First-principles data

DFT (PBEsol) predicts that ordered MgSe0.25Te0.75 in #8 (under biaxial strain of +1.5% in the (001) plane) has a volume per atom of 32.1 Å^3/atom.

r2SCAN+rVV10 gives In2SeS in P-6m2 (-2% biaxial strain in the (0001) plane) a volume per atom of 27.3 Å^3/atom.

r2SCAN meta-GGA predicts that ordered Sn0.5Ge0.5 in #119 (under biaxial strain of +1% in the (110) plane) has a volume per atom of 23.3 Å^3/atom.

SevenNet-l3i5 (machine-learned potential) gives rhombohedral LaGaO3 in #167 (initial space group R3c) a volume per atom of 12.2 Å^3/atom. When it is measured, the volume is 11.91 Å³/atom (diffraction).